First-principles data

## Cd2SeS [P-4m2], V_{Cd} (q = 0) defect (next to 4 Se), 24-site supercell
DFT (PBEsol) results
average outward movement of the atoms coordinating the defect site: -0.257 Å
maximum host-atom displacement: 0.270 Å

## BaAgNiP2 [I-4m2], (100) surface, 6.2 Å film
MACE-MPA-0 (machine-learned potential) results
surface energy: 0.4 J/m^2

## Hf5NbC6 [P-3m1], Sn_{Nb} defect, on 1 of 4 sublattice sites
DFT (PBEsol) results
density of electronic states g(E) within roughly 0.4 eV on either side of the Fermi level: 0.191 states/eV per atom

## Pd6ZnAl [P4/mmm]
DFT (PBE) results
remark: doubtful
density of electronic states g(E) within roughly 0.4 eV on either side of the Fermi level: 0.764 states/eV per atom

## Sb2AsPO10 [C2], Mo_{Sb} defect, on 1 of 4 sublattice sites
DFT (PBE) results
substitutional energy: -1.9 eV

## orthorhombic Bi2Se3, sheet, 2-layer stack
rVV10 results
computed energy gap: 0.9 eV
observed: Bi2Se3 (tetradymite-type, 6 quintuple layers, R-3m): optical gap = 0.5 eV (few layers, film, 6 layers, optical absorption)

## InAs, (110) film, about 9 Å thick, with P for the outermost As
PBE+D3(BJ) results
CBM depth below vacuum: 4.3 eV

## 3R-WS2 [R3m], sheet, 2 layers
PET-MAD-S 1.6+D3(BJ) (machine-learned potential) results
cleaving energy: 0.5 J/m^2

## IrRu3 [Imm2]
PET-OMAD-S (machine-learned potential) results
heat of formation: 0.0 eV/atom

## Cu2AlN2I [I-4m2]
PET-OMAD-S (machine-learned potential) results
G_H: 41.68 GPa
E_VRH: 113.2 GPa
elastic stiffness coefficient c11: 222.1 GPa
elastic stiffness coefficient c12: 155.3 GPa
elastic stiffness coefficient c13: 89.45 GPa
elastic stiffness coefficient c33: 145.8 GPa

## Mg5Pb(10-10) surface [P-62m], 14.5 Å thick layer
EAM (force field) results
surface energy: 0.5 J/m^2

## Nb3CN2 [P-6m2], Mo_{Nb} defect (next to 3 C and 3 N), on 1 of 12 sublattice sites
DFT (PBE) results
density of electronic states g(E) within roughly 0.4 eV on either side of the Fermi level: 0.342 states/eV per atom

## orthorhombic PbF2
PET-MAD-S 1.6 (machine-learned potential) results
mean atomic volume: 16 Å3/atom
observed: volume = 15.91 Å³/atom (diffraction)

## CoNiSi4 [R-3m]
DFT (PBE) results
remark: doubtful: it includes the strain energy of another functional's geometry
heat of formation: -0.4 eV/atom

## LiOH, V_{Li} (q = 0) defect in a sheet, 24-site supercell
SCAN results
work function φ: 5.2 eV

## MnP-type NiSi(001) surface, 11.3 Å thick layer
DFT (r2SCAN) results
work function φ: 4.5 eV
observed: NiSi (Pnma): work function = 4.7 eV